La2CuGa3 [Pmm2, No. 25]
functional: r2SCAN meta-GGA
volume: 23.4 Å³ per atom

Tl3HoAs2O6 [P-3m1, No. 164]
functional: r2SCAN meta-GGA
volume: 18.3 Å³ per atom

Nb12Rh3Ir [Pmmm, No. 47]
functional: r2SCAN meta-GGA
volume: 17.1 Å³ per atom

Zr2RuPtBi2 [I-42d]
functional: r2SCAN meta-GGA
volume: 22.4 Å³ per atom

C18H18N4O4 [P-1, No. 2]
functional: r2SCAN+rVV10
volume: 9.0 Å³ per atom
expt.: volume = 9.46 Å³/atom (120 K, diffraction)

Ca6CuGa5 [Cmmm, No. 65]
functional: r2SCAN meta-GGA
volume: 23.9 Å³ per atom

Rb2MoF6 [P-3m1]
functional: r2SCAN+U
volume: 16.6 Å³ per atom

Cs2AgMoCl6 [R-3m]
functional: r2SCAN+U+rVV10
volume: 28.2 Å³ per atom

Bi3Mn2O7 [P21, No. 4]
functional: r2SCAN+U
volume: 14.6 Å³ per atom

Rb2LiVSe4 [Fddd, No. 70]
functional: r2SCAN+rVV10
volume: 30.0 Å³ per atom

HfAuGe2 [P4/nmm, No. 129]
functional: r2SCAN meta-GGA
volume: 17.8 Å³ per atom

Ni6RhZn [Fmmm, No. 69]
functional: r2SCAN meta-GGA
volume: 11.3 Å³ per atom